TiTaTe4 in P-3m1, -4.5% uniaxial strain along [11-20]
functional: DFT (PBE)
calculated band gap: 0.00 eV

BaPbZr2O6 in Pmm2, -3% biaxial strain parallel to (001)
functional: DFT (PBEsol)
calculated band gap: 3.60 eV

ordered Ta0.5Nb0.5N in P-6m2, strained +3.6% in shear between [1-100] and [0001]
functional: PBE+rVV10L
calculated band gap: 0.00 eV

L21 Ni2FeSi
functional: DFT (PBEsol)
calculated band gap: 0.00 eV

CdZn4S5 in R3m
functional: DFT (PBE)
calculated band gap: 1.67 eV
measured: CdZn4S5 (alloy, F-43m): band gap 3.25 eV (film, 190 nm, optical absorption)

indium oxide (In2O3) in C2/m
functional: HSE06@PBE
calculated band gap: 2.45 eV
measured: In2O3 (cubic bixbyite, Ia-3): optical gap 3.75 eV

GaAl3N4 in P3m1, +3% biaxial strain in the (0001) plane, other dimensions held
functional: DFT (PBEsol)
calculated band gap: 2.86 eV
measured: GaAl3N4 (alloy, P63mc): band gap 5.2 eV (film, doped, 295 K, photoluminescence)

IrPtO4 in P-3m1, +1.6% biaxial strain in (0001), no Poisson relaxation
functional: DFT (PBEsol)
calculated band gap: 0.00 eV

molybdenum disulfide (MoS2), nanosheet, isotropic in-plane strain of +1.2%
functional: HSE06@PBE
calculated band gap: 1.88 eV

Ba2LaRuO6 in R-3
functional: PBE0
calculated band gap: 3.02 eV

BaPbS2 in R-3m, -3% [11-20] uniaxial strain
functional: HSE06 hybrid DFT
calculated band gap: 2.47 eV

MoSi2-type Cr2Al, +1% [110] uniaxial strain
functional: RPBE
calculated band gap: 0.00 eV

ordered Zr0.125Ti0.875N in C2/m, +1% biaxial strain parallel to (001)
functional: DFT (PBEsol)
calculated band gap: 0.00 eV

SrBiO2I in Cmcm, uniaxial [100] strain of -1.5%, laterally clamped
functional: HSE06@PBE
calculated band gap: 3.79 eV

In4AlGaSe3S3 in Cm, +2% biaxial strain parallel to (001)
functional: r²SCAN+D3(BJ)
calculated band gap: 1.37 eV

Sc2InGaO6 in P-6m2
functional: SCAN
calculated band gap: 2.88 eV

Cd7MgSe8 in P3m1
functional: HSE06@PBE
calculated band gap: 1.51 eV

LiMg in P-6m2, +1.5% biaxial strain in the (10-10) plane, other dimensions held
functional: DFT (PBE)
calculated band gap: 0.00 eV

SnGe3Se3Te in Pm
functional: HSE06@PBE
calculated band gap: 0.76 eV

Sc2YAl3O9 in Cmmm, under 2 GPa
functional: GLLB-SC
calculated band gap: 3.94 eV

layered Li2MnO3 in C2/m, +1.5% [100] uniaxial strain
functional: DFT (PBEsol)
remark: not the ground state
calculated band gap: 1.45 eV
measured: unstrained Li2MnO3 (C2/m): band gap 2.17 eV (powder, diffuse reflectance)

rocksalt strontium oxide
functional: DFT-LDA
calculated band gap: 3.13 eV
measured: band gap 5.8 eV

ilmenite-type zinc metastannate in R-3, +1.5% biaxial strain parallel to (0001)
functional: DFT (PBE)
calculated band gap: 1.35 eV
measured: unstrained ZnSnO3 (R-3): band gap 3.7 eV (powder, optical absorption)

niobium pentoxide (Nb2O5) in Pmmn
functional: HSE06@PBE
calculated band gap: 4.18 eV
measured: Nb2O5 (phase not stated): band gap 3.4 eV (approximate)